Calculated properties

Task: estimate the LDA result for Ge₃SSe₂ (space group Immm).
Answer: frequency of the lowest Γ-point optical mode (negative values denote imaginary frequencies) -107.1 cm-1

Q: What does PET-OMAD-S (machine-learned potential) give for RuCuAl4 (space group P4/mmm)?
A: The volume per atom is 16 Å³ per atom.

Q: What does GGA-PBEsol give for TiV₂ (space group Fd3̄m)?
A: The frequency of the lowest Γ-point optical mode (negative values denote imaginary frequencies) is -118.5 cm-1.

Task: estimate the GGA-PBEsol result for indium monosulfide (InS) (space group P6₃mc).
Answer: volume per atom 27 Å³ per atom
In experiments on InS (Pnnm), the volume is 23.29 Å³/atom (diffraction).

Task: estimate the PBE+D3(BJ) result for ordered Sn₀.₅Ge₀.₅Se₂ (space group P3̄m1) (+2% biaxial strain in the (0001) plane, other dimensions held).
Answer: electronic density of states near the Fermi level (within about 0.2 eV) 0.182 states/eV per atom, strain energy Es 7.787 meV atom⁻¹ and average of the two in-plane principal stresses (tension taken as positive) 2.556 GPa

Q: What does GGA-PBEsol give for TiVMo2N4 (space group P-6m2) (+2.25% shear strain between [11-20] and [0001])?
A: The avg. NN distance rNN is 2.093 angstrom, the d_min(Ti–first shell) is 2.129 angstrom and the longest Ti bond length in the first coordination shell is 2.177 angstrom.

Q: What does GGA-PBEsol give for MgAg6Cl8 (space group Fm-3m)?
A: The volume per atom is 21 Å³ per atom.

Q: What does r²SCAN give for γ-iron (remark: not the ground state; doubtful)?
A: The volume per atom is 12 Å³ per atom.
In experiments on Fe (Fm-3m), the volume is 11.89 Å³/atom (diffraction).